Calculated properties

Zn2Cl3Br (space group P-6m2) was studied in GW (G0W0@PBE), where its calculated electronic band gap equals 2.8 eV.
Within PBEsol, La3TiAl2O9 (space group P4/mmm) (+1% biaxial strain in the (001) plane) is found to have a calculated electronic band gap of 0.0 eV.
cubic Ba₂HfZrO₆ (space group Fm3̄m) (biaxially strained by +1% in the (001) plane) was studied in HSE06@PBE, where its calculated electronic band gap equals 5.1 eV.
rutile-type VF₂ (biaxially strained by -1% in the (001) plane) was studied in PBE+U, where its calculated electronic band gap equals 2.0 eV.
Within WC, tetragonal Pb₂SnTiO₆ (space group P4/mmm) is found to have a calculated electronic band gap of 1.8 eV.
Within mBJ, tetragonal Cd₄ZnSe₅ (space group I4̄m2) is found to have a calculated electronic band gap of 2.0 eV.
Within HSE06@PBE, monoclinic GeSi₃ (space group Pm) is found to have a calculated electronic band gap of 1.1 eV.
Experimentally, unstrained CuScO2 (3-layer polytype, R-3m) has an optical gap of 3.88 eV (powder, UV-vis absorption spectra). CuScO2 (space group R-3m) (on the lattice of CuInO2) was studied in r2SCAN, where its calculated electronic band gap equals 2.5 eV.
monoclinic GeSi₃O₈ (space group C2) (biaxially strained by +1.2% in the (001) plane) was studied in HSE06@PBE, where its calculated electronic band gap equals 6.8 eV.
orthorhombic Ge₈STe₇ (space group Pmmm) was studied in optB88-vdW, where its calculated electronic band gap equals 0.4 eV.
LiH (space group Fm-3m) (+1% biaxial strain in the (001) plane) was studied in PBEsol, where its calculated electronic band gap equals 2.6 eV.
orthorhombic Ru₃Ir (space group Pmm2) (biaxially strained by +1.5% in the (001) plane) was studied in PBE, where its calculated electronic band gap equals 0.0 eV.
monoclinic WMoO₆ (space group P2₁) (biaxially strained by +0.8% in the (001) plane) was studied in PBE0@PBE, where its calculated electronic band gap equals 3.5 eV.
monoclinic FeTeS (space group P2₁/c) (+1% strain applied along the [010] axis) was studied in LDA, where its calculated electronic band gap equals 0.0 eV.
Within WC, tetragonal BaCaHf₂O₆ (space group P4/mmm) is found to have a calculated electronic band gap of 3.6 eV.
trigonal GaVC₂ (space group P3m1) was studied in r2SCAN, where its calculated electronic band gap equals 0.0 eV.
Within B3LYP, monoclinic HfZr₂O₆ (space group C2) (at the lattice parameters of HfTi₂O₆) is found to have a calculated electronic band gap of 6.5 eV.
tetragonal CaPbSn₂O₆ (space group P4/mmm) was studied in HSE06, where its calculated electronic band gap equals 2.9 eV.
rock-salt MgS (space group Fm-3m) (+2% biaxial strain in the (001) plane, other dimensions held) was studied in LDA, where its calculated electronic band gap equals 2.5 eV.
Within PBE, tetragonal HfSnSe₄ (space group P4̄m2) is found to have a calculated electronic band gap of 0.0 eV.
Within PBE0, rhombohedral Li₃BiTe₃ (space group R3c) is found to have a calculated electronic band gap of 2.8 eV.
Within PBE, WTi3CN3 (space group P3m1) (+1.5% uniaxial strain along [11-20]) is found to have a calculated electronic band gap of 0.0 eV.
When unstrained Cu6Sn5 (C2/c) is measured, the band gap is 0 eV (metallic, no gap). monoclinic Cu₆Sn₅ (space group C2/c) ((001)-plane biaxial strain: +2%, cell clamped out of plane) was studied in PBEsol, where its calculated electronic band gap equals 0.0 eV.
Experiment gives InGaO3 (β-Ga2O3 type, C2/m) a band gap of 3.3 eV (approximate). Within HSE06@PBE, rhombohedral InGaO₃ (space group R32) is found to have a calculated electronic band gap of 2.9 eV.
In experiments on SrSnO3 (Pnma), the optical gap is 3.88 eV (298 K, direct allowed transition, undoped, UV-visible absorption). rhombohedral SrSnO₃ (space group R3̄) (at the lattice parameters of CdSnO₃) was studied in PBE0@PBE, where its calculated electronic band gap equals 5.7 eV.
Experiment gives unstrained SiC (β (cubic, diamond-type), F-43m) a band gap of 2.2 eV. 3C-SiC (space group F-43m) (+1.2% uniaxial strain along [001]) was studied in GW (G0W0@LDA), where its calculated electronic band gap equals 2.2 eV.
defect pyrochlore AgTaO₃ (biaxially strained by -2.4% in the (110) plane) was studied in HSE06, where its calculated electronic band gap equals 2.5 eV.
LaYLu2O6 (space group Pm) (+2% uniaxial strain along [100], other dimensions held) was studied in PBE, where its calculated electronic band gap equals 3.5 eV.
In the lab, BaTiO3 (Pm-3m) shows a band gap of 3.41 eV (thermal gap from high-temperature equilibrium conductivity (above 600 C), conductivity minimum vs PO2). Within GW (G0W0@PBEsol), cubic perovskite BaTiO₃ is found to have a calculated electronic band gap of 3.2 eV.
Within r2SCAN+rVV10, orthorhombic Al₃NbC₄ (space group Cmmm) is found to have a calculated electronic band gap of 0.0 eV.
Within PBEsol, tetragonal SnSi₂Ge₃ (space group I4̄m2) is found to have a calculated electronic band gap of 0.1 eV.
Experimentally, CuSbS2 (Pnma) has a band gap of 1.4 eV (powder, diffuse reflectance). Within B3LYP, orthorhombic CuSbS₂ (space group Pnma) is found to have a calculated electronic band gap of 2.0 eV.